monoclinic silicon arsenide (at 6 GPa) was studied in r2SCAN+D3(BJ) (remark: without LO-TO splitting), where its highest optical phonon frequency at Γ equals 548 cm-1.
Au2HPS4 (P1) (+3% biaxial strain in the (001) plane, other dimensions held) was studied in r2SCAN (remark: without LO-TO splitting), where its highest optical phonon frequency at Γ equals 2604 cm-1.
Within r2SCAN, Co2NiGe2 (R3m) (at 4 GPa) (remark: without LO-TO splitting) is found to have a highest optical phonon frequency at Γ of 287 cm-1.
Al3PtRhRu (Amm2) was studied in PBEsol (remark: without LO-TO splitting), where its highest optical phonon frequency at Γ equals 349 cm-1.
potassium tantalate (KTaO3) (Pm-3m) (+1.8% shear strain between [001] and [110]) was studied in PBEsol (remark: without LO-TO splitting), where its highest optical phonon frequency at Γ equals 536 cm-1. As measured, unstrained KTaO3 (Pm-3m) has a highest zone-centre phonon of 543 cm⁻¹ (powder, 300 K, infrared reflectivity).
PbZrP2O8 (P-3m1) (on the lattice of BaZrP2O8) was studied in LDA (remark: without LO-TO splitting), where its highest optical phonon frequency at Γ equals 1175 cm-1.
YCuOSe (P4/nmm) (at 10 GPa) was studied in N12 (remark: without LO-TO splitting), where its highest optical phonon frequency at Γ equals 563 cm-1.
NbBSe (R-3m) was studied in r2SCAN+D3(BJ) (remark: without LO-TO splitting), where its highest optical phonon frequency at Γ equals 667 cm-1.